With r²SCAN+U, we obtain for TlCeMo2O8 in P-3m1 an E_f of -2.30 eV/atom. With r²SCAN+SOC, we obtain for Na₂ScReO₆ in R3̄ a spin-splitting energy ΔE (VB) of 0.00 meV, a spin-splitting parameter α of the valence band of 0.00 eV Å, a spin-orbit-induced spin splitting in the conduction band of 0.00 meV and a conduction-band spin-splitting constant α of 0.00 eV Å. With r²SCAN+rVV10, we obtain for Sr2Zn2Bi3 in C2/m a mean Sr Bader volume of 20.8 Å³, a mean Zn Bader volume of 19.8 Å³ and a mean Bi Bader volume of 43.5 Å³. Calculations on KAcCr2O8 in P-3m1 with r2SCAN yield an energy spacing of the two uppermost valence bands of 0.01 eV. With r2SCAN, we obtain for TiGaGe in Cmcm a σ_abs/V for a small spherical nanoparticle in water at λ = 400–700 nm of 9.8 μm²/μm³ and a σ_abs/V for a small spherical nanoparticle in water at λ = 700–1350 nm of 5.0 μm²/μm³. With r2SCAN, we obtain for Na3PaPu2S6 in C2/m a size of the spin moment per protactinium atom with spin-orbit interaction included of 0.94 μ_B, a size of the spin moment per plutonium atom with spin-orbit interaction included of 4.78 μ_B and a net spin magnetisation including spin-orbit coupling of 11.61 μB per formula unit. Calculations on TlHSO₄ in P2₁/m with HSE06 yield a computed min. direct gap of 5.93 eV, a computed band gap including spin-orbit coupling of 5.61 eV and a computed lowest direct energy gap with spin–orbit effects of 5.68 eV. With r2SCAN, we obtain for Ba₃Mn₃N₅ in P1̄ a magnetic moment of 0.00 μB per atom. Calculations on Zr3ZnC in Cmcm with r2SCAN yield a plasma energy of 3.10 eV, a √⟨v_F²⟩ of 3.23 ×10⁵ m/s, a product of resistivity and mean free path of 18.1 ×10⁻¹⁶ Ω m², a minimum plasma frequency of 2.13 eV, a largest principal value of ωp of 4.36 eV and a product of bulk resistivity and mean free path (ρ0λ) along the optimal axis of 10.4 ×10⁻¹⁶ Ω m². Calculations on Sc₅Sb₄Te in Immm with r²SCAN+rVV10 yield a real part of the dielectric function at 633 nm of 10 and an imaginary part of the relative permittivity at 633 nm of 13. With r²SCAN+U+rVV10, we obtain for C₆H₁₂CaMnO₁₂ in C2/c an in-plane electron effective mass of 1.9 mₑ, an electron effective mass for density of states calculations of 1.3 mₑ, a conduction-band effective DOS at 300 K of 3.9e+19 per cm³, an energy offset of the next same-spin conduction band of 0.00 eV, an energy offset to the CBM of the other spin channel of 0.03 eV and a valence-band hole effective mass of 22 mₑ. Calculations on TlMnH₂Cl₈ in C2/m with r²SCAN+U+rVV10 shifted to the HSE06 gap yield a b-axis refractive index at 589 nm of 1.93, a n at 589 nm along the indicatrix axis 32° from the crystallographic c axis of 2.04 and a n(589 nm) at 34° from the a axis of 2.12. Calculations on Tl₃Bi₃PuS₈ in R3̄m with r²SCAN+rVV10 yield a per-atom electron population of the occupied Tl(6s) states of 1.9, a barycentre of the filled part of the Tl 6s band referenced to the valence band edge Ev of -4.33 eV, a per-atom electron population of the occupied Tl(6p) states of 0.9, a per-atom electron population of the occupied Bi(6s) states of 2.0, a barycentre of the filled part of the Bi 6s band referenced to the valence band edge Ev of -10.01 eV and a per-atom electron population of the occupied Bi(6p) states of 2.1. When Ti3Au (Pm-3n) is measured, the band gap is 0 eV (A15, a metal, no gap). With r2SCAN, we obtain for beta-Ti₃Au in Pm3̄n a computed band gap including spin-orbit coupling of 0.00 eV. Calculations on ordered MgIn₃.₇₅Ga₀.₂₅ in P4/mmm with r2SCAN yield a mean Mg Bader volume of 8.5 Å³, a mean In Bader volume of 28.6 Å³ and a mean Ga Bader volume of 22.3 Å³. With r²SCAN+rVV10, we obtain for Cs₂HfSe₃ in Cmcm an average electron effective mass of 0.63 mₑ. Calculations on CaYS₂ in P6₃/mmc with r2SCAN yield a luminous transmittance T_lum for a 10 nm thin film of 83 %, a width of the hyperbolic frequency range of 0.00 eV and an average interband dielectric loss factor ε″ over the 800–2500 nm band of 7.4. With r²SCAN+U, we obtain for Ca₂CrSbO₆ in P2₁/c an absolute value of the nuclear quadrupole coupling constant of chromium of 1.47 MHz, a max. NQR freq. (Cr) of 0.735 MHz, a principal component of the electric field gradient at the antimony site of -1.46 ×10²¹ V/m², an electric field gradient asymmetry η at the antimony nucleus of 0.47, an absolute value of the nuclear quadrupole coupling constant of antimony of 19.2 MHz and a max. NQR freq. (Sb) of 5.54 MHz. In the lab, Zn4O(AsO4)2 (P21/c) shows a volume of 11.92 Å³/atom (diffraction). Calculations on Zn₄O(AsO₄)₂ in P2₁/c with r2SCAN yield a V/N of 11.9 Å3/atom. Calculations on Ce₂O₂IBr in P4mm with r²SCAN+U yield a V/N of 24.8 Å3/atom. With r2SCAN, we obtain for Zr3Zn2 in P4/mmm a per-atom electron population of the occupied Zr(4d) states of 3.4, an EF-referenced center of mass of the occupied Zr 4d partial DOS of -1.57 eV, a per-atom electron population of the occupied Zn(3d) states of 9.9 and an EF-referenced center of mass of the occupied Zn 3d partial DOS of -7.31 eV. Calculations on Sr₂ZnO₃ in Immm with r²SCAN+SOC yield a spin-splitting energy ΔE (VB) of 0.00 meV, a spin-splitting parameter α of the valence band of 0.00 eV Å, a spin-orbit-induced spin splitting in the conduction band of 0.00 meV and a conduction-band spin-splitting constant α of 0.00 eV Å. Calculations on Ag2MgSnS4 in I-4 with HSE06 yield a computed min. direct gap of 1.93 eV, a computed band gap including spin-orbit coupling of 1.92 eV and a computed lowest direct energy gap with spin–orbit effects of 1.92 eV. With r2SCAN, we obtain for CaScAl₂ in P4/mmm an average interband dielectric loss factor ε″ over the 800–2500 nm band of 17.